Computed values

Ru2CoNi2Si10 (R3m), pressure: 12 GPa by r²SCAN => V/N 12.8 Å^3/atom
wurtzite InN (P63mc), -0.75% biaxial strain in the (0001) plane by GGA-PBEsol => lowest q = 0 optical phonon frequency ν_opt (minus sign if imaginary) 81.61 1/cm
Cd6Hg2MgZnTe10 (Pm), ε_biax = -1% in the (001) plane by GGA-PBE => longest center-to-vertex distance in the Te coordination polyhedron 2.875 Å, ε⊥ (normal to the (001) plane) 0.769 %
Sn5Ge4Si (Cm), +3% uniaxial strain along [010] by r²SCAN => density of states within about 0.2 eV of the Fermi energy 0.048 states/eV per atom, strain energy 6.649 meV atom⁻¹, σ (uniaxial, tension positive) 2.515 GPa
Ru4Ge3C (R3), +1% axial strain in the [0001] direction by revTPSS => strain energy 1.154 meV atom⁻¹, σ (uniaxial, tension positive) 2.809 GPa
Ca4ZnO5 (I4/m) by HSE06@PBE => calculated energy band gap 4.55 eV
SnSi2O6 (C2), ε_biax = -2.4% in the (100) plane by GGA-PBEsol => cell parameter a 9.375 Å, lattice constant b 4.754 Å, length of lattice vector c 5.550 Å, theoretical density 3.637 g/cm^3, average nearest-neighbor distance 1.660 Å, minimum first-shell distance around O 1.620 Å
Ge2VSbS5 (P3m1) by LDA => total magnetic moment per atom 0.22 Bohr magnetons per atom
Ba2BiTaO6 (Amm2) by GGA-PBEsol => ΔHf -2.50 eV atom⁻¹
AlGa2PAs2 (Imm2) by GGA-PBE => theoretical density 4.236 g/cm^3, average nearest-neighbor distance 2.423 Å, cell parameter a 4.007 Å, lattice constant b 12.01 Å, length of lattice vector c 5.655 Å, average Al-site bond length (4 nearest neighbors) 2.441 Å
TaMoC2 (P-3m1) by r²SCAN => density of states within about 0.2 eV of the Fermi energy 0.555 states/eV per atom, average electron speed at the Fermi level 4.023 10⁵ m/s
PdNi3Si2 (P-3m1) by SevenNet-0 (machine-learned potential) => lowest q = 0 optical phonon frequency ν_opt (minus sign if imaginary) 111.0 1/cm
Y6ScGaN8 (P2/m) by PET-MAD-S 1.6 (machine-learned potential) => lowest q = 0 optical phonon frequency ν_opt (minus sign if imaginary) -79.24 1/cm
Rb3K3Ag2O2 (Pmmm) by PBE0 => calculated energy band gap 1.75 eV
MnFe2Co4Ni5 (Pmmm), +1.2% axial strain in the [001] direction by GGA-PBEsol => longest center-to-vertex distance in the Fe coordination polyhedron 2.472 Å, average Poisson strain -0.411 %
In2GaAlN4 (P3m1), P3m1 ordered phase, 40% dissimilar pairs by GGA-PBEsol => V/N 13.1 Å^3/atom
Na2NbBiO6 (R-3) by mBJ => effective mass of electrons 0.42 mₑ
NbTiSiGe (Pm) by LDA => density of states within about 0.2 eV of the Fermi energy 0.558 states/eV per atom
SnGeO4 (P321), pressure: 2 GPa by r²SCAN => calculated minimum direct energy gap 2.825 eV
VTaO4 (P-4m2), pressure: 4.5 GPa by GGA-PBEsol => total magnetic moment per atom 0.33 Bohr magnetons per atom
fcc rhodium metal by r²SCAN => second-order elastic constant C44 197.4 GPa, νH 0.258, polycrystalline longitudinal sound velocity 6.352 km/s, vt (polycrystal) 3.628 km/s, Debye temperature derived from elastic moduli 500.7 K; vs measured: C44 184 GPa (single crystal), Poisson's ratio 0.26 (fcc, 293 K), longitudinal speed of sound 6190 m/s, transverse speed of sound 3.64 km/s (polycrystal), Debye temperature 480 K (0 K)
Ge3Si (Pmn21), +1.5% axial strain in the [001] direction by GGA-PBEsol => V/N 22.4 Å^3/atom
WVC (Pna21) by GGA-PBE => ΔHf -0.35 eV atom⁻¹
Tl3SbS3 (R3m) by r²SCAN (remark: without LO-TO splitting) => highest-frequency Γ mode without LO–TO splitting 323 1/cm; vs measured: highest zone-centre phonon 326 cm⁻¹ (powder, 77 K, infrared absorption)